First-principles data

CaBi (P63/mmc), -1.6% biaxial strain in the (0001) plane
functional: DFT-LDA
computed electronic band gap: 0.0 eV

Ta2AlC MAX phase, -2% biaxial strain parallel to (11-20)
functional: DFT-LDA
D(E) averaged from about 0.2 eV below to about 0.2 eV above EF: 0.326 states/eV per atom

AlSiTe3 (P-31m)
functional: DD-r²SCANH+SOC
computed Eg^dir: 1.861 eV

ordered HfSi0.5Ge0.5 (Pmn21)
functional: DFT-LDA
remark: doubtful: it includes the strain energy of another functional's geometry
ΔEf: -0.8 eV atom⁻¹

beryllium zinc sulfide BeZn2S3 (P3m1), external pressure of 1 GPa
functional: DFT (r2SCAN)
static dielectric constant: 8

tin zinc oxide SnZnO2 (P63mc)
functional: SCAN+rVV10
directionally averaged hole effective mass (harmonic mean): 0.815 mₑ

ordered Ga0.75Al0.25P0.75Sb0.25 (R3m)
functional: HISS
conduction-band effective mass: 0.22 mₑ

Li2ZnAsS4 (I-42m)
functional: hybrid DFT (HSE06)
volume: 21 Å^3/atom

Cs2SnHgBr6 (R-3)
functional: SCAN
remark: doubtful
conduction-band effective mass: 0.20 mₑ

ordered Ga0.25Al0.75Sb0.25As0.75 (R3m), under uniaxial strain of -1.2% in the [1-100] direction
functional: DFT (PBEsol)
volume: 24 Å^3/atom

intermetallic NbPt (P4/mmm)
functional: DFT (PBEsol)
elastic Debye temperature θD: 385.4 K

ordered Mg0.5Zn0.5SiSb2 (I-4)
functional: TASK
directionally averaged hole effective mass (harmonic mean): 0.184 mₑ

lutetium molybdenum nitride LuMoN3 (Cmcm), at the lattice parameters of BiMoN3
functional: DFT (PBEsol)
average distance from each atom to its closest neighbor: 1.975 angstrom
average Lu-site bond length (5 nearest neighbors): 2.431 angstrom

iridium silicide Ir3Si2 (C2/m)
functional: vdW-DF3-opt2
volume: 14 Å^3/atom

intermetallic AgCu2Al (P-6m2)
functional: DFT-LDA
D(E) averaged from about 0.2 eV below to about 0.2 eV above EF: 0.214 states/eV per atom
mean Fermi speed: 9.380 10⁵ m/s

intermetallic MgTiRhIn (F-43m), at the lattice parameters of MgTiRhAl
functional: hybrid DFT (HSE06)
computed electronic band gap: 1.0 eV

ordered LuBr0.5Cl0.5I2 (Pm)
functional: rVV10
polycrystalline shear modulus in the Voigt-Reuss-Hill approximation: 7.53 GPa
isotropic Young's modulus in the Voigt–Reuss–Hill (VRH) scheme: 19.67 GPa
highest Γ-point phonon frequency of the simulation cell: 209.6 1/cm
excess enthalpy over a mechanical mixture of P21/m LuBrI2 and P21/m LuClI2: 3.999 meV atom⁻¹
isotropic Poisson ratio (VRH): 0.306

intermetallic AgTi4 (I4/mmm)
functional: DFT (PBEsol)
compression modulus: 118 GPa

intermetallic ScNi4In (Cmmm)
functional: BEEF-vdW
volume: 15 Å^3/atom

Li3Nb2VCo3Al3 (Imm2)
functional: optPBE-vdW
remark: doubtful
conduction-band effective mass: 0.38 mₑ

β-Sn (I41/amd), -3.6% uniaxial strain along [100]
functional: HSE12s
volume: 27 Å^3/atom
experiment: unstrained Sn (I41/amd): volume 27.05 Å³/atom (diffraction)

Li3ClBr2 (Imm2)
functional: DFT (r2SCAN)
average high-frequency dielectric constant: 2.580
n_avg (long-wavelength limit, mean over directions): 1.606

Zr4GaC2S (P-6m2)
functional: hybrid DFT (HSE06)
ΔEf: -1.2 eV atom⁻¹

Sr2SeH2 (I4/mmm), [110], [001] shear strain component = +6.75%
functional: DFT-LDA
strain energy per atom: 5.962 meV atom⁻¹
τ: 1.550 GPa